Task: estimate the DFT (r2SCAN) result for Be2Si2AsP3 (C2).
Answer: bulk elastic modulus 96 GPa

Task: estimate the r2SCAN+U result for Ca24Co5AlO36 (P-3, #147).
Answer: bulk elastic modulus 123 GPa

Q: What does r2SCAN+rVV10 give for Hf6BeSb2 (P-62m, #189)?
A: The bulk elastic modulus is 130 GPa.

Task: estimate the DFT (r2SCAN) result for Y13Co2 (C2/m, #12).
Answer: bulk elastic modulus 41 GPa

Q: What does DFT-PBEsol give for HfNb4Sb4 (I4/m, #87)?
A: The bulk elastic modulus is 107 GPa.

Q: What does DFT (r2SCAN) give for Mn4RhS8 (C2/m, #12)?
A: The bulk elastic modulus is 59 GPa.

Q: What does DFT (r2SCAN) give for LaPd3Pt2 (Cmmm, #65)?
A: The bulk elastic modulus is 162 GPa.

Task: estimate the DFT (r2SCAN) result for Zr12TiSn3O32 (I-43m).
Answer: bulk elastic modulus 227 GPa

Q: What does r2SCAN+rVV10 give for Na2NbI6 (P321, #150)?
A: The bulk elastic modulus is 16 GPa.

Q: What does DFT (r2SCAN) give for HfWTc2 (Fm-3m)?
A: The bulk elastic modulus is 261 GPa.

Q: What does DFT (r2SCAN) give for Sr3Al2O6 (C2/c)?
A: The bulk elastic modulus is 65 GPa.

Task: estimate the DFT (r2SCAN) result for BaLa2ZnS5 (I4/mcm, #140).
Answer: bulk elastic modulus 63 GPa

Q: What does r2SCAN+rVV10 give for Ga4PbSb2Te (I-42m, #121)?
A: The bulk elastic modulus is 47 GPa.

Task: estimate the DFT (r2SCAN) result for LiVO3 (lithium metavanadate) (P-1, #2).
Answer: bulk elastic modulus 46 GPa

Q: What does DFT (r2SCAN) give for GdIr2B2 (Fddd)?
A: The bulk elastic modulus is 208 GPa.

Task: estimate the r2SCAN+rVV10 result for MoSI (F-43m, #216).
Answer: bulk elastic modulus 55 GPa

Q: What does r2SCAN+rVV10 give for (As3S4)(AsF6) (Pbcm, #57)?
A: The bulk elastic modulus is 16 GPa.

Q: What does DFT (r2SCAN) give for Lu3TaO7 (C2221, #20)?
A: The bulk elastic modulus is 160 GPa.

Task: estimate the r2SCAN+rVV10 result for MgTi4Co5 (P4/mmm, #123).
Answer: bulk elastic modulus 134 GPa

Task: estimate the DFT (r2SCAN) result for Ti2RuAl (P4/mmm, #123).
Answer: bulk elastic modulus 163 GPa

Task: estimate the DFT (r2SCAN) result for Zr4Co2Cd2In3 (P2/m, #10).
Answer: bulk elastic modulus 94 GPa

Measurements on Mo5Si3 (I4/mcm) find a bulk modulus of 242 GPa (single crystal, average of single-crystal elastic constants).
Q: What does DFT-PBEsol give for tetragonal pentamolybdenum trisilicide?
A: The bulk elastic modulus is 258 GPa.

Q: What does DFT (r2SCAN) give for α-ThSi2-type lanthanum disilicide?
A: The bulk elastic modulus is 82 GPa.

When FeTiO3 (ilmenite, R-3) is measured, the bulk modulus is 170 GPa (298 K).
Task: estimate the r2SCAN+U result for FeTiO3 (P-1).
Answer: bulk elastic modulus 185 GPa